Calculated properties

(110) GaSb surface (P4/mmm), 11.6 Å thick / PBEsol / near-Fermi-level density of states (DOS, window half-width ≈ 0.2 eV): 0.455 states/eV per atom
HfNi2Si2 (I4/mmm), (100) surface, 5.6 Å film / SevenNet-l3i5 (machine-learned potential) / surface energy: 1.76 J m-2
TiSi (Cmmm), neutral interstitial hydrogen atom, 32-atom host supercell, Ti-rich regime / PW91 (remark: doubtful: it includes the strain energy of another functional's geometry) / formation energy E_f: 0.74 eV
PbSrNb2O6 (I-42m), (100) surface, 11.5 Å film / PBE / electron work function: 3.09 eV
Au4Ag (Immm) / r2SCAN+D3(BJ) / near-Fermi-level density of states (DOS, window half-width ≈ 0.2 eV): 0.246 states/eV per atom
ordered Sb2Se0.5Te2.5 (C2/m), 2D form, 2 ML / LDA / cleaving energy: 0.36 J m-2
YSc2N3 (Immm) / PET-OMat-S (machine-learned potential) (remark: without LO-TO splitting) / top zone-centre optical mode: 531 cm^-1
Pb2NbTiO6 (Pmm2) / PBEsol / V/N: 12.7 Å^3/atom
(111) Sr2FeH6 surface (Fm-3m), 4.3 Å thick / TPSS (remark: doubtful) / ionization energy: 2.24 eV
ordered Cd0.5Hg0.5I2 (P-4m2) / LDA / theoretical E_gap: 1.45 eV
(11-20) GaAlNAs surface (P3m1), 7.0 Å thick / RPBE / ionization energy: 4.76 eV
Mn2Sb (P4/nmm) / PBEsol (remark: not the ground state) / near-Fermi-level density of states (DOS, window half-width ≈ 0.2 eV): 0.908 states/eV per atom / DOS spin polarization near EF: -11.02 % / max. atomic spin moment ms: 2.906 μB [expt.: ordered moment 3.87 μB (single crystal, for Mn, single-crystal neutron diffraction extrapolated to 0 K)]
NaYbS2 (R-3m), neutral interstitial hydrogen atom, supercell size: 28 atoms / HSE03 (remark: 4f levels left out; 4f moments left out) / theoretical largest energy gap near the Fermi level: 1.190 eV / theoretical electronic gap between occupied and empty levels: 1.186 eV / net magnetic moment of the simulation cell (spin only): 1 μB / max. atomic spin moment ms: 0.204 μB [expt.: undoped NaYbS2 (R-3m): optical gap 2.7 eV (roughly, at an unstated temperature, by optical absorption)]
beta-Si3N4 (P6_3/m) / r2SCAN / V/N: 10.4 Å^3/atom [expt.: volume 10.39 Å³/atom (200 K, diffraction)]
InAl2Sb3 (P1), aluminum-site magnesium (site 2 of 4), on 1 of 8 sublattice sites / PBE / substitution energy: 0.18 eV
VOCl (Pmmn), chlorine-site selenium, 25% Se doping, +1.5% biaxial strain in the (001) plane / rVV10 (remark: doubtful: the result may have an error that comes from the set-up or the analysis) / max. atomic spin moment ms: 1.322 μB
zinc-blende ZnS (F-43m) / PBEsol / compression modulus: 80 GPa [expt.: bulk modulus 75 GPa (zincblende)]
SnSi3GeC3 (Cm) / r2SCAN / formation enthalpy: 0.33 eV atom⁻¹
InGa3AlAs5 (Cm) / PBE / V/N: 24.9 Å^3/atom
W3ReS6Se2 (Cm), 2D form, 2 ML / PBE+D3(BJ) / cleaving energy: 0.62 J m-2
InS (C2/m), 2D form, 1 monolayer / PBEsol+D3(BJ) / ionization energy: 5.72 eV
Hf3Zr5C2N6 (Pm) / PBEsol / V/N: 11.9 Å^3/atom
Sb2SSeTe (R3m), sheet, 1 layer / PBE+D3(BJ) / formation enthalpy: -0.13 eV atom⁻¹
tetragonal SnF2 / PBEsol / lattice constant a: 5.050 Å / unit-cell edge length c: 8.181 Å
RbAuO2 (Cmcm) / SevenNet-l3i5+D3(BJ) (machine-learned potential) (remark: doubtful: it relaxed to a cell whose proportions differ from the given one's by over 8%) / formation enthalpy: -0.79 eV atom⁻¹
(100) Ag2SnTe3 surface (Imm2), 4.6 Å thick / LDA / electron affinity (EA): 4.40 eV
NbSiAs (P4/nmm) / r2SCAN / formation enthalpy: -0.65 eV atom⁻¹
(100) LaNiBN surface (P4/nmm), 5.6 Å thick / PBE / surface energy: 1.53 J m-2
Bi2O2Se (I4/mmm), bismuth-site titanium, on 1 of 10 sublattice sites / SevenNet-0 (machine-learned potential) / substitution energy: -3.03 eV
rock-salt SnSe / SCAN / formation enthalpy: -0.37 eV atom⁻¹ [expt.: SnSe (Pnma): formation enthalpy -88.6 kJ/mol]
ScY2AlO6 (P-6m2), (11-20) surface, 7.1 Å film / PBE / electron affinity (EA): 1.90 eV
Bi2Ta3NbGe4Sb2 (I4mm) / PBEsol / V/N: 19.3 Å^3/atom